DFT results

formula & symmetry & system & theory & remark & result & observed \\
\hline
orthorhombic GaAl$_4$PAs$_4$ & #44 & (100)-oriented surface, film 8.0 angstroms in thickness & hybrid DFT (HSE06) & - & computed VBM–CBM gap 1.90 eV & - \\
hexagonal NaGeSb & #186 & Sb-site Sn, 1 in every 8 substituted & DFT (PBEsol) & doubtful & total spin magnetic moment of the cell 0.141 μ_B; largest on-site spin moment 0.012 μ_B & - \\
tetragonal Ag$_8$In & #139 & (100)-oriented surface, film 8.7 angstroms in thickness & DFT (r2SCAN) & - & DOS near E$_F$ (about ±0.2 eV) 0.311 states/eV per atom & - \\
AlBNP & P3m1 & (11-20) surface, 4.7 Å film & BEEF-vdW & - & ionization potential 5.66 eV & - \\
InAlPSb & Cm & neutral P vacancy (site 1 of 4), 32-atom cell, from the pure elements & SCAN & doubtful: it includes the strain energy of another functional's geometry & formation energy E$_f$ 2.34 eV & - \\
monoclinic Y$_2$SnTe$_4$ & #12 & - & PET-MAD-S 1.6 (machine-learned potential) & - & formation energy from the elements -1.26 eV per atom & - \\
monoclinic GaAl$_4$B$_3$P$_8$ & #8 & neutral vacant Al site (site 3 of 3), 32-atom host supercell, chemical potentials taken from the elemental phases & MACE-MPA-0+D3(BJ) (machine-learned potential) & doubtful: the cell, or its vacuum, may be too small for this result & formation energy E$_f$ 2.31 eV & - \\
trigonal InGeO$_3$ & #162 & (10$\bar{1}$0)-oriented surface, film 13.9 angstroms in thickness & hybrid DFT (HSE06) & - & ionization potential 6.21 eV & - \\
monoclinic MgPt$_2$Si$_2$ & #12 & neutral Pt antisite on the Mg site, 30-atom supercell & DFT (r2SCAN) & - & mean radial displacement of the defect's first coordination shell (positive outward) 0.001 Å; maximum displacement of a host atom from its unrelaxed position 0.125 Å & - \\
cubic TiAu$_2$Al & #225 & (110)-oriented surface, film 6.8 angstroms in thickness & EAM (force field) & - & surface energy per unit area 1.00 J m-2 & - \\
tetragonal Sc$_4$Rh$_5$In & #123 & - & vdW-DF2 & doubtful: it includes the strain energy of another functional's geometry & formation energy from the elements -0.88 eV per atom & - \\
rhombohedral CaMgAu$_4$In$_2$ & #166 & (11$\bar{2}$0)-oriented surface, film 7.1 angstroms in thickness & DFT (r2SCAN) & - & DOS near E$_F$ (about ±0.2 eV) 0.365 states/eV per atom & - \\
orthorhombic CaAuZn$_3$ & #63 & (110)-oriented surface, film 15.3 angstroms in thickness & DFT (r2SCAN) & - & mean nearest-neighbor separation 2.645 Å; z$_{max}$ − z$_{min}$ of the slab's atomic positions 13.50 Å; shortest interatomic distance d$_{min}$ 2.513 Å & - \\
orthorhombic TiNb$_2$Ge$_6$ & #21 & - & r²SCAN+SOC & - & volume 16.0 Å³ per atom & - \\
tetragonal ordered PbSe$_{0.5}$Te$_{0.5}$ & #141 & (100)-oriented surface, film 12.6 angstroms in thickness & BLYP & doubtful: it includes the strain energy of another functional's geometry & surface energy per unit area 0.01 J m-2 & - \\
BaAu3Si & I4mm & (100) surface, 4.7 Å film & hybrid DFT (HSE06) & doubtful: it includes the strain energy of another functional's geometry & surface energy per unit area 0.66 J m-2 & - \\
tetragonal InSn & #141 & - & rVV10 & doubtful & DOS near E$_F$ (about ±0.2 eV) 0.485 states/eV per atom & - \\
hexagonal Nb$_2$CuZn$_3$ & #194 & neutral vacant Cu site, 36-atom host supercell, chemical potentials taken from the elemental phases & DFT (r2SCAN) & - & formation energy E$_f$ 1.80 eV & - \\
monoclinic RbH$_3$O$_2$ & #9 & O-site P (3-fold site), 1 in every 12 substituted & SevenNet-0 (machine-learned potential) & - & substitutional energy 4.38 eV & - \\
triclinic ordered Si$_{0.75}$Ge$_{0.25}$S$_2$ & #1 & - & rVV10 & - & m$_e$* 0.91 mₑ & - \\
Zr2TaTe6 & C2/m & - & HSE06+D3(BJ) & - & volume 27.3 Å³ per atom & - \\
tetragonal ScCoAl$_5$ & #123 & neutral vacant Al site (12-fold site), 28-atom host supercell, chemical potentials taken from the elemental phases & PET-OMat-S (machine-learned potential) & - & formation energy E$_f$ 1.71 eV & - \\
tetragonal TaMo$_3$ & #129 & (100)-oriented surface, film 9.5 angstroms in thickness & DFT (PBEsol) & - & DOS near E$_F$ (about ±0.2 eV) 0.964 states/eV per atom & - \\
rhombohedral Rb$_2$KCu$_3$P$_2$ & #166 & - & DFT (PBEsol) & - & formation energy from the elements -0.27 eV per atom & - \\
monoclinic Fe$_2$RuCo$_5$Ni$_2$ & #8 & - & MACE-MPA-0 (machine-learned potential) & - & formation energy from the elements 0.06 eV per atom & - \\
tetragonal MgHgZn$_2$Te$_4$ & #82 & - & DFT (PBEsol) & - & volume 30.7 Å³ per atom & - \\
hexagonal IrCo$_2$Ni & #187 & (11$\bar{2}$0)-oriented surface, film 7.8 angstroms in thickness & DFT (r2SCAN) & - & net spin moment 1.32 μB/atom & - \\
tetragonal HfCuGe$_2$ & #129 & (100)-oriented surface, film 9.4 angstroms in thickness & hybrid DFT (HSE06) & - & computed VBM–CBM gap 0.00 eV & bulk HfCuGe2 (P4/nmm): band gap 0 eV (a metal, no gap) \\
rhombohedral Nb$_2$AuC & #166 & neutral vacant Au site, 28-atom supercell & WC & - & DOS near E$_F$ (about ±0.4 eV) 0.546 states/eV per atom & - \\
tetragonal CaPdPtGe$_2$ & #119 & (100)-oriented surface, film 6.4 angstroms in thickness & hybrid DFT (HSE06) & - & computed VBM–CBM gap 0.00 eV & - \\
hexagonal HfAuAl & #189 & (10$\bar{1}$0)-oriented surface, film 17.5 angstroms in thickness & AM05 & doubtful: it includes the strain energy of another functional's geometry & surface energy per unit area 2.25 J m-2 & - \\
Fe3As & Pm-3m & (111) surface, 8.3 Å film & HSEsol & - & DOS near E$_F$ (about ±0.2 eV) 0.279 states/eV per atom; electron spin polarization in an energy window around E$_F$ -28.94 %; largest on-site spin moment 3.065 μ_B & - \\